First-principles data

| Crystal | Space group | Case | Theory | Result | experimental value |
|---|---|---|---|---|---|
| Na3TaS4 (sodium tetrathiotantalate) | I-42m | - | MACE-MPA-0 (machine-learned potential) | enthalpy of formation -1.1 eV atom⁻¹ | - |
| In3NAsSb | Cm | - | HSEsol | DOS within ~0.4 eV of EF 0.147 states/eV per atom | - |
| hexagonal WO3 | P6/mmm | +1.12% shear strain between [1-100] and [0001] | hybrid DFT (HSE06) | calculated bandgap 1.7 eV | WO3 (hexagonal, P6/mmm): band gap 2.74 eV (nanostructure, UV-vis diffuse reflectance) |
| yttrium lutetium tantalum oxide YLu2TaO7 | Cmcm | (001)-plane biaxial strain: +0.75% | SevenNet-0 (machine-learned potential) | volume per atom 13 Å³ per atom | - |
| GeSe2 (germanium(IV) selenide) | Fdd2 | - | hybrid DFT (HSE06) | calculated bandgap 2.6 eV | GeSe2 (amorphous): optical gap 2.1 eV (298 K) |
| sodium palladium antimonide NaPdSb | P63/mmc | - | hybrid DFT (HSE06) | enthalpy of formation -0.5 eV atom⁻¹ | - |
| intermetallic V4CrRu | P4/mmm | - | MACE-MPA-0 (machine-learned potential) | enthalpy of formation -0.2 eV atom⁻¹ | - |
| vanadium tungsten oxide VWO2 | R-3m | - | DFT (r2SCAN) | enthalpy of formation -1.6 eV atom⁻¹ | - |